orthorhombic ordered Y2Se0.5S2.5 [Immm] / r2SCAN+rVV10 / mean atomic volume: 25 Å^3/atom
monoclinic C8H24Br3N4O4Pd [C2] / r2SCAN+rVV10 / mean atomic volume: 9 Å^3/atom [observed: volume = 9.53 Å³/atom (273 K, diffraction)]